Compound, Space group, System, Method, Result, measured
MoTeSe, "P63mc, hexagonal", -, rev-vdW-DF2, volume 22.8 Å³ per atom, -
orthorhombic Ba2SiO4, Pnma, -, r²SCAN, depth of the self-trapped hole's level 1.96 eV; hole self-trapping energy 0.72 eV; depth of the level of a hole self-trapped on O 1.96 eV, -
HfTaNb, "P4/nmm, tetragonal", -, r²SCAN, net magnetic moment 0.00 μB per atom, -
ZnMn2Se4, "Fd-3m, cubic", -, r²SCAN, largest atomic moment 3.97 μB; magnetisation 0.62 T; size of the spin polarisation at Fermi level 100 %; lead of parallel spins over the best other order 65 meV per magnetic atom, -
forsterite (magnesium orthosilicate), -, -, "the study of doping limits (r2SCAN, against HSE06's band edges)", n-type doping limit below the conduction-band bottom 0.65 eV, -
Mn2RhGe3, "Cmmm, orthorhombic", -, r²SCAN, largest atomic moment 2.86 μB; magnetisation 0.00 T; size of the spin polarisation at Fermi level 0.00 %; lead of parallel spins over the best other order -68 meV per magnetic atom, -
(130) KCu7Ga8O16 surface, "C2/m, monoclinic", -, r²SCAN, surface energy 0.75 J/m², -
CuHgTe2, I-42d, -, r2SCAN+rVV10, shear modulus 10 GPa; Young's modulus 28 GPa, -
Ti5Co6Cu, "Immm, orthorhombic", -, r²SCAN, net magnetic moment 0.26 μB per atom, -
(012) TaRhGe surface, "Pnma, orthorhombic", -, r²SCAN, surface energy 2.19 J/m², -
Li2Zr4O9, "P-3c1, trigonal", -, HSE06, formation energy -3.23 eV per atom, -
Ag16Ta15WO48, "R-3, rhombohedral", -, r²SCAN, shear modulus 80 GPa; Young's modulus 211 GPa, -
LaRhGe3, "I4mm, tetragonal", -, PBEsol, density 7.87 g/cm³; energy above competing phases -76 meV/atom; states at Fermi level 0.33 per eV per atom, -
SrTa2O6, Pnma, -, HSE06, computed band gap 4.82 eV, "band gap = 4.4 eV (powder, diffuse-reflection absorption spectroscopy)"
barite (barium sulfate), -, -, HSE06, volume 14.7 Å³ per atom, volume = 14.46 Å³/atom (diffraction)
Mg8CdZn3Te12, "P1, triclinic", -, r2SCAN+rVV10, shear modulus 15 GPa; Young's modulus 41 GPa, -
Ni2InSbO6, "R3, rhombohedral", temperature: 300, Boltzmann equation in r2SCAN+rVV10, "mean width of the phonons, as a share of their frequency, at 300 K by the Boltzmann equation in r2SCAN 1.31 %; share of the lattice thermal conductivity that is tunnelling between modes at 300 K by the Boltzmann equation in r2SCAN 1.42 %", -
Dy3Rh8Sb4, "Fm-3m, cubic", -, r²SCAN, density 11.09 g/cm³; energy above competing phases -7 meV/atom; states at Fermi level 0.57 per eV per atom, -
Ni7PdSi8, "P-1, triclinic", B in dilute solid solution, r²SCAN, heat of solution of B on Si's site 1.15 eV; heat of solution of B on Si's site at saturation 1.18 eV; change of volume by one atom of B on Si's site -6.8 Å³, -
(116) LaMnCuP2 surface, "I-4m2, tetragonal", -, r²SCAN, work function 3.83 eV, -
Y3In5, Cmcm, (010) surface, r²SCAN, surface energy 0.94 J/m², -
PrY3In4(AsO4)8, "I-42m, tetragonal", -, B3LYP, volume 13.2 Å³ per atom, -
BiNi2ScO6, "R3, rhombohedral", -, r²SCAN, volume 11.3 Å³ per atom, -
Bi24OsAs7S48, P1, -, r2SCAN+rVV10, formation energy -0.32 eV per atom, -